Simulation summary

- Cd₃HgS₂Se₂ (P3m1): PBE+D4 energy of formation -0.51 eV/atom
- RuCo3Si8 (R-3m), at 7.5 GPa: DFT (PBE) volume 12.9 Å³/atom
- CaMnTe2 (C2/m): r2SCAN meta-GGA hole mass (harmonic mean over directions) 0.427 m_e, largest spin moment on one atom 4.413 μB
- Ga₂Ni₉Nb (P4/mmm): DFT (PBE) (remark: doubtful) density of states within about 0.4 eV of the Fermi level 0.534 states/eV per atom
- VTiSi₂ (Pmm2): r2SCAN meta-GGA energy of formation -0.41 eV/atom
- InLiO (P-42m): DFT (PBE) density of states within about 0.4 eV of the Fermi level 0.274 states/eV per atom
- Cs2Pb2Cl3Br3 (P-4m2), +1% biaxial strain in the (001) plane: DFT (PBEsol) lattice constant a 5.806 Å, lattice constant c 11.46 Å, density 4.411 g/cm³, mean distance to the nearest neighbour 3.101 Å, shortest distance from Cs to its first shell of neighbours 3.995 Å, longest distance from Cs to its first shell of neighbours 4.165 Å
- Ti3C2Sn MAX phase (P63/mmc): DFT (PBEsol) volume 13.0 Å³/atom
- bismuth telluride chloride (P6₃mc): DFT-LDA volume 30.5 Å³/atom
- ordered Ga₀.₅Al₁.₅O₃ (Cm), uniaxial [001] strain of +0.8%: PW91 volume 10.1 Å³/atom
- LiInS2 (P3m1): DFT (PBE) elastic constant C33 45.33 GPa, elastic constant C44 10.35 GPa, Poisson's ratio (Hill average) 0.306, longitudinal speed of sound in a polycrystal 3.969 km/s, transverse speed of sound in a polycrystal 2.098 km/s, elastic Debye temperature 243.2 K
- magnesium silicon nitride (R3̄m): PBE+D3(BJ) volume 8.4 Å³/atom
- Mn₉Mg₃O₁₆ (C2): PBE+U volume 11.4 Å³/atom
- In3NPAs (P3m1): r2SCAN meta-GGA elastic constant C33 148.7 GPa, elastic constant C44 27.06 GPa, Poisson's ratio (Hill average) 0.325, Vickers hardness (empirical estimate) 4.411 GPa, longitudinal speed of sound in a polycrystal 4.491 km/s, transverse speed of sound in a polycrystal 2.286 km/s
- TiPt3Al8 (C222): PET-OMat-S (machine-learned potential) energy of formation -0.50 eV/atom
- cubic calcium zirconium oxide: DFT-LDA volume 13.3 Å³/atom; vs experimental value: volume = 12.99 Å³/atom (diffraction)
- ZnCdP2S6, sheet, -2% biaxial strain in its plane: DFT (PBE) mean electron mass 0.27 m_e
- ordered MoGe₀.₅Si₁.₅ (Amm2), uniaxial [100] strain of +1.6%: SevenNet-0 (machine-learned potential) energy relative to the unstrained cell 1.368 meV/atom, uniaxial stress, positive in tension 1.961 GPa
- chalcopyrite zinc germanium arsenide, (110) biaxial strain, ε = -0.5%: PET-MAD-S 1.6 (machine-learned potential) volume 22.4 Å³/atom; vs experimental value: unstrained ZnGeAs2 (I-42d): volume = 22.40 Å³/atom (diffraction)
- Ca2CdCrO5 (Cc): PBE+U lattice constant a 16.33 Å, lattice constant b 5.764 Å, lattice constant c 6.029 Å, β of the conventional cell 110.5 °
- rubidium triiodide (I4/mmm): DFT (PBEsol) energy of formation -0.82 eV/atom; vs experimental value: RbI3 (Pnma): formation enthalpy = -346.4 kJ/mol (298.15 K, National Bureau of Standards evaluation of solid-state cell and decomposition-pressure data)
- A7 antimony, (101̄0) biaxial strain, ε = -2.25%: DFT (PBEsol) calculated band gap 0.00 eV; vs experimental value: unstrained Sb (amorphous): band gap = 0.1 eV
- SnHfSr₂O₆ (I4/m): DFT (PBE) (remark: doubtful) hole mass (harmonic mean over directions) 2.304 m_e
- NbTaHf₂N₄ (Pmm2): SevenNet-0 (machine-learned potential) lowest optical phonon at the zone centre (negative if imaginary) -29.76 cm⁻¹
- MoMn3O8 (P2/m), -2% biaxial strain in the (001) plane: DFT (PBE) largest spin moment on one atom 2.224 μB, energy relative to the unstrained cell 7.490 meV/atom, mean in-plane stress, positive in tension -5.696 GPa
- chalcopyrite copper indium diselenide, uniaxial [110] strain of +0.8%: PBE+D4 energy relative to the unstrained cell 0.288 meV/atom, uniaxial stress, positive in tension 0.424 GPa
- wurtzite AlN (P63mc), +1% biaxial strain in the (0001) plane: r²SCAN+D4 lowest optical phonon at the zone centre (negative if imaginary) 253.3 cm⁻¹, mean electronic relative permittivity 4.210; vs experimental value: unstrained AlN (P63mc): electronic permittivity = 4.6
- ordered Ge₀.₆₂₅Si₀.₃₇₅ (P3m1), under 6 GPa pressure: DFT (PBE) change in volume -6.887 %
- AuCu3-type YIn3 (Pm-3m): optB88-vdW bulk modulus 55 GPa
- CoPt2Si6 (Immm): MACE-MPA-0 (machine-learned potential) (remark: without LO-TO splitting) top optical phonon 343 cm-1
- Al3B5N6P2 (P3m1): rVV10 volume 13.5 Å³/atom
- TiHfSr₂O₆ (Pmm2): r2SCAN meta-GGA mean electron mass 1.79 m_e